Simulation summary

## ε-Fe2N-type W₂C
LAK results
average volume per atom: 12.6 Å3/atom

## HfPtSe₄ in P2/m, -1.6% biaxial strain in the (100) plane
PBE+D3(BJ) results
average volume per atom: 22.0 Å3/atom

## η2-AlCu, +1% biaxial strain in the (001) plane
DFT (PBEsol) results
average volume per atom: 13.8 Å3/atom
measured: unstrained AlCu (C2/m): volume 14.03 Å³/atom (diffraction)

## BaTaTe₃ in P6₃/mmc, at 3 GPa
DFT (PBEsol) results
average volume per atom: 29.1 Å3/atom